HLE17 predicts that CsRb3Pd2H8 [P-4] (at 4 GPa) has a calculated smallest direct gap of 3.648 eV.
GW (G0W0 from HSE06) gives hexagonal strontium nickelate [P6_3/mmc, No. 194] (external pressure of 3 GPa) (remark: doubtful: the differences between the cells may be largely numerical noise or rounding) a calculated smallest direct gap of 3.962 eV and a median energy of the optical transitions of 6.355 eV.
HSE06 gives Mg2Pb3S3Se2 [Imm2, No. 44] (ε_biax = +2% in the (001) plane) a calculated smallest direct gap of 1.525 eV, an energy relative to the unstrained cell of 6.217 meV/atom and a mean in-plane stress, positive in tension of 2.068 GPa.
HSE06 gives chalcopyrite copper indium sulfide [I-42d, No. 122] (external pressure of 3 GPa) a calculated smallest direct gap of 1.432 eV. In experiments on CuInS2 (I-42d) at ambient pressure, the band gap is 1.55 eV (bulk).
GW (G0W0 from r²SCAN) predicts that HfZrMo4O16 [C2, No. 5] (ε_biax = -1% in the (001) plane) has a calculated smallest direct gap of 4.674 eV and a median energy of the optical transitions of 8.648 eV.
rev-vdW-DF2 predicts that GaSCl [P3m1, No. 156] has a calculated smallest direct gap of 2.386 eV.
HSE12s gives BaAl4S7 [C2/c, No. 15] a calculated smallest direct gap of 3.909 eV.
WC gives zinc-blende SiGe [F-43m] a calculated smallest direct gap of 1.550 eV.
B1WC gives LuHfNO2 [Imma, No. 74] a calculated smallest direct gap of 1.752 eV and a median energy of the optical transitions of 7.939 eV.
GW (G0W0 from r²SCAN) gives Bi2SiN2O2 [P-3m1, No. 164] (in the unit cell of Bi2CN2O2) a calculated smallest direct gap of 1.610 eV and a median energy of the optical transitions of 5.565 eV.
GW (G0W0 from r²SCAN) gives C2N4O4Se3 [C2/c, No. 15] a calculated smallest direct gap of 2.895 eV.
PBEsol gives InAl2B2Sb4As [Imm2, No. 44] a calculated smallest direct gap of 0.347 eV.
LDA predicts that C7H3ClN2O2 [P-1, No. 2] (external pressure of 1.5 GPa) has a calculated smallest direct gap of 2.543 eV.
HSE06 predicts that LiSn2Cl5 [P1, No. 1] (ε_biax = +3% in the (001) plane) has a calculated smallest direct gap of 3.290 eV.
DD-r²SCANH predicts that cinnabar (HgS) [P3221] (at 1 GPa) has a calculated smallest direct gap of 2.430 eV. As measured, HgS (hexagonal, P3121) at ambient pressure has a band gap of 2.0 eV (300 K).
HSE06+D3 gives Al6Se5S [P3m1, No. 156] a calculated smallest direct gap of 3.172 eV and a hole mass (harmonic mean over directions) of 0.583 m_e.
LDA gives Bi2YS4Cl [C2/m] (at 0.5 GPa) a calculated smallest direct gap of 1.767 eV.
mBJ predicts that hexagonal diamond silicon [P6_3/mmc, No. 194] has a calculated smallest direct gap of 1.735 eV. In experiments on Si (phase not stated), the smallest direct gap is 3.4 eV (4.2 K, at Γ point).
r2SCAN predicts that tetragonal LaVO4 [I41/amd] (+1.5% biaxial strain in the (001) plane) has a calculated smallest direct gap of 3.453 eV.
AM05 gives Ga2Sb2Te5Se [P1, No. 1] (in the unit cell of Ga2Al2Te5Se) a calculated smallest direct gap of 0.646 eV.
HSE06+D3(BJ) gives Ga7AlTe2Se6 [P3m1, No. 156] ([1-100] axis strained uniaxially by -1%) a calculated smallest direct gap of 1.699 eV.
MVS gives Hf2Sn3S2Se8 [P3m1, No. 156] (+4.5% (0001) biaxial strain, out-of-plane dimension fixed) a calculated smallest direct gap of 1.769 eV.
vdW-DF-cx predicts that beta-SnS [Cmcm] (+0.8% uniaxial strain along [010]) (remark: doubtful: the k-points may have missed a band edge, or a crossing of bands) has a calculated smallest direct gap of 0.716 eV. Experimentally, unstrained SnS (alpha-SnS, orthorhombic Pnma) has a smallest direct gap of 1.3 eV (single crystal, 300 K, spectroscopic ellipsometry).
B1WC gives FePSe [P2_1/c, No. 14] (under uniaxial strain of +1.5% in the [001] direction, other dimensions fixed) a calculated smallest direct gap of 1.566 eV.